phonons alone in r2SCAN, at 300 K predicts that TiWAl6 (P4/mmm, tetragonal) has a r2SCAN electron mean free path at room temperature of 11.9 nm. r2SCAN+rVV10 gives platinum(IV) fluoride (Fdd2, orthorhombic) an average volume per atom of 12.3 Å³/atom. Experimentally, it has a volume of 12.71 Å³/atom (293 K, diffraction).